DFT-PBEsol gives ZnCd₂WN₄ (space group Pc, monoclinic) (-1.5% biaxial strain in the (001) plane) a volume per atom of 13.9 Å3/atom.

DFT-r2SCAN gives ScInO3 (space group R3c) an electron effective mass m* of 0.41 m_e.

CHGNet 0.3.0 (machine-learned potential) gives Ba₂HfTiO₆ (space group P4/mmm, tetragonal) (at 8 GPa) a volume per atom of 13.4 Å3/atom.

DFT-HSE06 predicts that LiGaMo2O8 (space group P-1) has a theoretical Eg (direct) of 5.093 eV.

PBE0@PBE predicts that Ge₃Si₃N₈ (space group R3, rhombohedral) (-3% biaxial strain in the (0001) plane) has a theoretical electronic band gap of 5.60 eV.

CHGNet 0.3.0 (machine-learned potential) gives W₂MoSi₆ (space group C222, orthorhombic) (-0.5% uniaxial strain along [001]) a strain energy per atom of 0.086 meV per atom and a uniaxial tensile stress (negative in compression) of -0.442 GPa.

DFT-PBE gives gray antimony (Sb) a volume per atom of 31.8 Å3/atom. In experiments on it, the volume is 29.99 Å³/atom (78 K, diffraction).

PET-OMat-S (machine-learned potential) gives CsCaBr₃ (space group P6₃/mmc, hexagonal) a formation enthalpy of -2.11 eV atom⁻¹.

DFT-r2SCAN gives Cu₂ZnSnSe₄ (space group Pmm2, orthorhombic) a theoretical density of 5.609 g/cc and a mean nearest-neighbour distance of 2.425 Å. In the lab, Cu2ZnSnSe4 (tetragonal, I-4) shows a density of 5.68 g/cm³ (experimental).

PBE+D3(BJ) gives InAl₃N₄ (space group Cm, monoclinic) (-1% uniaxial strain along [001]) a volume per atom of 11.6 Å3/atom.

HSE06@PBE predicts that GeSi₂N₄ (space group Pm, monoclinic) (+1.12% shear strain between [001] and [010]) has a theoretical Eg (direct) of 5.293 eV.

DFT-PBEsol gives B2 MgLi (space group Pm3̄m, cubic) a bulk modulus of 26 GPa.

vdW-DF-cx gives RbSr₃AsSe₂ (space group P4/mmm, tetragonal) (-3% biaxial strain in the (001) plane) a density of states N(E) averaged over approximately EF ± 0.2 eV of 0.192 states/eV per atom, a strain energy per atom of 18.48 meV per atom and an average in-plane stress (tensile positive) of -2.995 GPa.

PET-OMat-S (machine-learned potential) predicts that TaNbO₅ (space group Pm, monoclinic) (+3% biaxial strain in the (001) plane, other dimensions held) has a strain energy per atom of 39.09 meV per atom and an average in-plane stress (tensile positive) of 13.61 GPa.

PET-OMat-S (machine-learned potential) predicts that HfTi₄N₅ (space group I4/m, tetragonal) (-4.5% biaxial strain in the (100) plane) has a strain energy per atom of 82.26 meV per atom and an average in-plane stress (tensile positive) of -31.78 GPa.

DFT-PBEsol predicts that NaInI₂O₆ (space group Pc, monoclinic) (+0.75% biaxial strain in the (001) plane) has a volume per atom of 21.6 Å3/atom.

revPBE predicts that PtNiAl3 (space group P3m1) has a volume per atom of 15.4 Å3/atom.

rev-vdW-DF2 predicts that VSnPtSe₆ (space group P3m1, trigonal) (+1.5% uniaxial strain along [11-20]) has a density of states N(E) averaged over approximately EF ± 0.2 eV of 0.372 states/eV per atom, a near-EF spin polarization of 69.88 %, a largest on-site spin moment of 1.439 μB, a strain energy per atom of 1.151 meV per atom and a uniaxial tensile stress (negative in compression) of 1.129 GPa.

DFT-PBE predicts that Pt₃Zn₃Ga₂ (space group Pm, monoclinic) has a formation enthalpy of -0.44 eV atom⁻¹.

DFT-PBE gives Ba₂TiSnO₆ (space group P4/mmm, tetragonal) (-3% biaxial strain in the (001) plane) a strain energy per atom of 25.73 meV per atom and an average in-plane stress (tensile positive) of -10.40 GPa.

DFT-PBE gives V3InN4 (space group Pm-3m) (remark: not the ground state) a volume per atom of 10.1 Å3/atom.

DFT-r2SCAN predicts that WMoO₆ (space group P4cc, tetragonal) (-0.5% biaxial strain in the (100) plane) has a wavenumber of the lowest-lying optical phonon at the Brillouin zone centre (negative if imaginary) of -189.5 cm-1.

DFT-PBE gives NaH₆TeO₆F (space group R3, rhombohedral) (-2.4% uniaxial strain along [0001]) a theoretical Eg (direct) of 3.792 eV.

DFT-PBE predicts that Ga₃AlB₂N₆ (space group Cm, monoclinic) (at 8 GPa) has a theoretical Eg (direct) of 3.068 eV.